{"formula": "ordered Hf2.5Ti0.5Ru2", "sg": "P4/mmm", "xc": "r2SCAN", "average volume per atom [Å³ per atom]": 17.4}
{"formula": "Ta2CuP", "sg": "P2_1/m", "xc": "r2SCAN", "average volume per atom [Å³ per atom]": 14.5}
{"formula": "NaCaAlCl6", "sg": "P312", "xc": "r2SCAN+rVV10", "average volume per atom [Å³ per atom]": 24.4}
{"formula": "Rb2Te2", "sg": "P-62m", "xc": "r2SCAN+rVV10", "average volume per atom [Å³ per atom]": 46.6}
{"formula": "Y5Hf", "sg": "Cmmm", "xc": "r2SCAN", "average volume per atom [Å³ per atom]": 31.0}
{"formula": "Mg3Ir2PdIn3", "sg": "P-62m", "xc": "r2SCAN", "average volume per atom [Å³ per atom]": 18.0}
{"formula": "Sr6AsP2", "sg": "Pnnm", "xc": "r2SCAN+rVV10", "average volume per atom [Å³ per atom]": 39.5}
{"formula": "BaSn3As3", "sg": "R-3", "xc": "r2SCAN+rVV10", "average volume per atom [Å³ per atom]": 30.7}
{"formula": "Sr3Ir8B6", "sg": "Fmmm", "xc": "r2SCAN", "average volume per atom [Å³ per atom]": 14.2}
{"formula": "CuOsO4", "sg": "P2/c", "xc": "r2SCAN", "average volume per atom [Å³ per atom]": 10.5}
{"formula": "RuBiAsO", "sg": "P4/nmm", "xc": "r2SCAN", "average volume per atom [Å³ per atom]": 17.6}
{"formula": "Hf4GeC2As", "sg": "P-6m2", "xc": "r2SCAN", "average volume per atom [Å³ per atom]": 15.8}
{"formula": "Cu5Zn", "sg": "Cmmm", "xc": "r2SCAN", "average volume per atom [Å³ per atom]": 11.8}
{"formula": "Hf2Pd3In", "sg": "Cmmm", "xc": "r2SCAN", "average volume per atom [Å³ per atom]": 18.1}
{"formula": "TiVMoRh", "sg": "P4mm", "xc": "r2SCAN", "average volume per atom [Å³ per atom]": 14.5}
{"formula": "RbTcHCl6", "sg": "P1", "xc": "r2SCAN+rVV10", "average volume per atom [Å³ per atom]": 23.8}
{"formula": "CaLaPd2P2", "sg": "P-3m1", "xc": "r2SCAN", "average volume per atom [Å³ per atom]": 20.4}
{"formula": "ThCr4Al8", "sg": "I4/mmm", "xc": "r2SCAN", "average volume per atom [Å³ per atom]": 16.5}
{"formula": "CaEuAu2Sb2", "sg": "P3m1", "xc": "r2SCAN+rVV10", "average volume per atom [Å³ per atom]": 25.4}
{"formula": "Rb3PbSn2Cl9", "sg": "P-3m1", "xc": "r2SCAN+rVV10", "average volume per atom [Å³ per atom]": 34.2}
{"formula": "NdMn2", "sg": "Ama2", "xc": "r2SCAN", "average volume per atom [Å³ per atom]": 21.4}
{"formula": "CaEuCu2As2", "sg": "P-3m1", "xc": "r2SCAN", "average volume per atom [Å³ per atom]": 20.4}
{"formula": "MnRh5", "sg": "Cmmm", "xc": "r2SCAN", "average volume per atom [Å³ per atom]": 13.7}
{"formula": "La3Co2", "sg": "R-3c", "xc": "r2SCAN", "average volume per atom [Å³ per atom]": 26.8}
{"formula": "LuO(NO3)", "sg": "Aem2", "xc": "r2SCAN+rVV10", "average volume per atom [Å³ per atom]": 11.6}
{"formula": "Pd7Pt5", "sg": "C2/m", "xc": "r2SCAN", "average volume per atom [Å³ per atom]": 15.2}
{"formula": "HfZr2C2", "sg": "Immm", "xc": "r2SCAN", "average volume per atom [Å³ per atom]": 15.4}
{"formula": "Ti3Si", "sg": "Pm-3m", "xc": "r2SCAN", "average volume per atom [Å³ per atom]": 15.5}
{"formula": "LaF3", "sg": "Pmmn", "xc": "r2SCAN", "average volume per atom [Å³ per atom]": 12.7, "experiment": "LaF3 (P-3c1): volume = 13.69 Å³/atom (diffraction)"}
{"formula": "Sc2Rh4Pt2B", "sg": "I4/mmm", "xc": "r2SCAN", "average volume per atom [Å³ per atom]": 14.3}
{"formula": "Mg2Pt3Ge", "sg": "R-3m", "xc": "r2SCAN", "average volume per atom [Å³ per atom]": 16.6}
{"formula": "Gd2O2(SO4)", "sg": "C2/c", "xc": "r2SCAN", "average volume per atom [Å³ per atom]": 12.2}